First-principles data

trigonal ordered W0.5Mo0.5Al5 in P312 (uniaxial [11-20] strain of +1%) was studied in MACE-MPA-0 (machine-learned potential), where its atomic volume equals 15.2 Å3/atom. trigonal CsSbP2O8 in P-3 (uniaxial [0001] strain of -1.6%) was studied in optB88-vdW, where its atomic volume equals 15.6 Å3/atom. When unstrained CsSbP2O8 (P-3) is measured, the volume is 15.50 Å³/atom (293 K, diffraction).